First-principles data

| compound | space group | case | method | remark | result | observed |
|---|---|---|---|---|---|---|
| AgCu₂SbS₄(001) surface | I4̄2m | - | r²SCAN | - | VBM depth below vacuum 5.2 eV | - |
| SnTeS | P21/c | - | r2SCAN+rVV10 | - | average volume per atom 33 Å³ per atom | - |
| molybdenum nitride (Mo₄N₃) | Imm2 | - | r²SCAN | - | particle elongation (Gibbs–Wulff construction) 1.05; flatness of the Wulff polyhedron 1.01; relative area of the most exposed facet family in the Wulff construction 29.4 %; Wulff-averaged surface energy 2.47 J m⁻²; E_f of a 5 nm nanoparticle -0.252 eV per atom; equilibrium crystal shape (ECS) sphericity Ψ 0.95 | - |
| cerium manganese silicide (CeMn₂Si₂) | I4/mmm | - | r²SCAN | the magnetic order is undecided | net spin moment 0.2 Bohr magnetons per atom | - |
| NaVO₂F₂ | P2₁ | - | G0W0@r2SCAN, before the exciton | - | one-shot GW bandgap before subtracting the exciton binding energy 4.50 eV | - |
| anti-Th3P4-type Nd₄Bi₃ | - | - | r²SCAN | - | G 29 GPa; E-modulus 74 GPa | - |
| MgAl2O4 spinel | Fd-3m | - | PBE0 | - | calculated band-gap energy 7.9 eV | - |
| fluorite-type MgF₂ | - | - | r²SCAN | - | E_form -3.7 eV per atom | MgF2 (P42/mnm): formation enthalpy = -263.5 kcal/mol (single crystal, 298 K) |
| NaSr₂Si₃O₈(OH) | P1̄ | - | r²SCAN | - | E_form -2.9 eV per atom | - |
| mu-Nb₇Co₆(0001) surface | - | - | r²SCAN | - | surface formation energy 2.5 J m⁻² | - |
| niobium platinum telluride (Nb₂PtTe₆) | P3̄1m | - | vdW-DF-cx | - | net spin moment 0.0 Bohr magnetons per atom | - |
| lanthanum indium selenide (LaIn₇Se₂₀) | Cm | - | r2SCAN+rVV10 | - | theoretical density 5.38 g/cc; E_compound − E_competing phases 96 meV/atom; cohesive energy (E_coh) 3.29 eV per atom | - |
| zirconium ruthenium oxide (Zr₆RuO) | P1̄ | (110) surface | r²SCAN | - | surface formation energy 1.8 J m⁻² | - |
| Co-Pt compound Co₄Pt | P2₁/m | (211̄) surface | r2SCAN+rVV10 | - | surface formation energy 2.7 J m⁻² | - |
| lead tin sulfide (PbSnS₂) | Pmn2₁ | - | HSE06+D3 | - | net spin moment 0.0 Bohr magnetons per atom | - |
| perovskite KNiF3 | Pm-3m | - | r²SCAN | - | G 46 GPa; E-modulus 116 GPa | shear modulus = 45.6 GPa (VRH average of elastic constants of Rousseau et al.) |
| ordered Ga₀.₂Al₀.₈Sb | R3m | - | HSE06 with spin-orbit coupling | - | calculated band-gap energy 1.1 eV | Ga0.2Al0.8Sb (alloy, F-43m): band gap = 1.49 eV (300 K, cast ingot, p-type 8.6e17 to 2.8e18 cm-3, optical) |
| Mn5Si2 | P41212 | (101) surface | r²SCAN | - | surface formation energy 1.8 J m⁻² | - |
| HgP | C2/m | - | r2SCAN, at 300 K | - | electron effective mass for density of states calculations 0.51 m0; m*_DOS,h 1.71 m0 | - |
| CrB-type TaB(130) surface | - | - | r²SCAN | - | WF 4.7 eV | TaB (Cmcm): work function = 2.9 eV |
| strontium tin oxide (SrSnO₂) | Pmmn | - | r2SCAN+rVV10 | - | E_form -2.2 eV per atom | - |
| tantalum niobium carbide (TaNb₂C₃) | C2/m | - | PBEsol | - | net spin moment 0.0 Bohr magnetons per atom | - |
| cubic Hf₃N₄ | I4̄3d | - | r²SCAN | - | theoretical density 13.02 g/cc; E_compound − E_competing phases 87 meV/atom; cohesive energy (E_coh) 7.25 eV per atom | density = 13.06 g/cm³ (cubic (c-Hf3N4)) |
| rubidium zirconium telluride (Rb₄ZrTe₄) | P4₂/nmc | gap: HSE06, wavelength: 589, thickness: 500 | r²SCAN | - | calculated E_P at the smallest direct gap 0.00 eV | - |
| ordered Hf₀.₅Zr₀.₅O₂ | P2₁ | - | r²SCAN | - | G 112 GPa; E-modulus 287 GPa | - |
| La₂SbH₃ | P3̄m1 | - | r²SCAN | - | G 36 GPa; E-modulus 91 GPa | - |
| Zr₄SiN₂ | Cmcm | - | r²SCAN | - | G 101 GPa; E-modulus 257 GPa | - |
| Cu2GaAlTe4 | I-4 | interstitial Ag | the study of a defect in HSE06 (with r2SCAN+rVV10's lattice and size correction) | - | donor ionisation energy E_C − E_D calculated with HSE06 0.55 eV; HSE06 acceptor ionisation energy of the defect, measured from the top of the valence band 1.14 eV; min(E_T − E_V, E_C − E_T) for the deepest defect level in HSE06 0.55 eV | - |
| ordered Ga₀.₅Al₀.₅Sb(112̄0) surface | R3m | - | r²SCAN | - | surface formation energy 0.6 J m⁻² | - |
| calcium tantalum sulfide (CaTa₃S₆) | P6₃/mcm | - | r²SCAN | - | theoretical density 6.20 g/cc; E_compound − E_competing phases -33 meV/atom; cohesive energy (E_coh) 5.91 eV per atom; total DOS at the Fermi energy 0.34 per eV per atom | - |
| Sc₂SbS(102) surface | Pnma | - | r²SCAN | - | surface formation energy 0.9 J m⁻² | - |
| barium palladium sulfide (BaPdS₂) | Cmcm | - | r2SCAN+rVV10 | - | calculated band-gap energy 0.3 eV | - |